DFT results

crystal; symmetry; case; theory; remark; calculated band gap [eV]; measured
NbS3-I; -; -; GFN1-xTB (tight binding); doubtful; 0.39; band gap = 1.0 eV (photoconduction edge)
Y2Sb2Te3; R-3m; -; HSE06 hybrid DFT; -; 0.00; -
Mg3TiRh4; P4/mmm; -; N12-SX; -; 0.00; -
C8H4N2S2; P21/c; at 6 GPa; HSE06+D3; -; 3.35; -
InAlPSb; P21/m; -2% biaxial strain in the (001) plane; SG4; -; 0.00; -
Cu2GeSe3; Cmc21; -1.5% biaxial strain in the (010) plane; HSE06 hybrid DFT; -; 1.00; unstrained Cu2GeSe3 (Imm2): band gap = 0.78 eV (direct)
Pb3ZrTi2O9; Pm; +0.8% uniaxial strain along [001]; B3LYP; -; 3.67; -
CaKClBr2; Cmcm; -; PBE0; -; 6.73; -
ordered In0.875Al0.125As; Amm2; -; HSE12; -; 0.93; -
InB3N2P2; Pmm2; +3% biaxial strain in the (010) plane; HSEsol; -; 0.65; -
ordered Sn0.8Ge0.2Te; I4/mmm; -1.5% uniaxial strain along [001]; HSE06 hybrid DFT; -; 0.21; -
WSeS; C2/m; -; HSE06+D3; -; 1.48; WSeS (P3m1): optical gap = 1.9 eV (film, 1 layer, 0 K, photoluminescence)
CrRh2Sn; Fm-3m; -; PBEsol+DMFT; -; 0.00; -
HfCSi2O8; P3; -; rSCAN; -; 5.37; -
NiPdGe2; P21/m; -; DFT (PBEsol); -; 0.00; -
Al5IrHf2; C2/m; on the lattice of Ti2IrAl5; HSE03; -; 0.00; -
HgMg2Se2Te; Cmc21; -; r2SCAN meta-GGA; -; 1.78; -
C2H6N4Se2; P21/c; +1.5% biaxial strain in the (001) plane; DD-RSH-CAM; -; 3.01; -
CrPbS2; P4/nmm; -; DFT (PBEsol); -; 0.00; -
Nb2Si2CGe3; Cmm2; -; HSE06 hybrid DFT; -; 0.00; -
GaZnCuSe3; Cm; -; HSE06 hybrid DFT; -; 0.45; -
MgSc2SiO6; R-3; -; evGW0@r2SCAN; -; 7.75; -
Mg3CdHgSeTe4; Cm; -; GW (G0W0 from r2SCAN); -; 2.30; -
Pb6SiO8; F-43m; on the lattice of Sn6SiO8; r2SCAN meta-GGA; -; 2.28; -
Cd6S2SeTe3; P3m1; -1.6% biaxial strain in the (10-10) plane; r2SCAN meta-GGA; -; 0.40; -
C8H16N2O8S2; P-1; -1.5% uniaxial strain along [001]; HSE06+D3; -; 4.77; -
CsGeSbI6; P312; -; GW (G0W0 from PBE); -; 3.55; -
A15 Nb3Al; Pm-3n; -1% uniaxial strain along [001]; HISS; -; 0.00; unstrained Nb3Al (Pm-3n): band gap = 0 eV (a metal, no gap)
C3H7AsO2; P-1; -; r2SCAN+D3(BJ); -; 4.60; -
Ir6MnTi; P-6m2; -; OFR2; -; 0.00; -
BiCaLi; P63/mmc; -; HSE06 hybrid DFT; -; 0.48; -
ordered Cd0.375Zn0.625S0.5Se0.5; P3m1; -; DFT-LDA; -; 0.53; -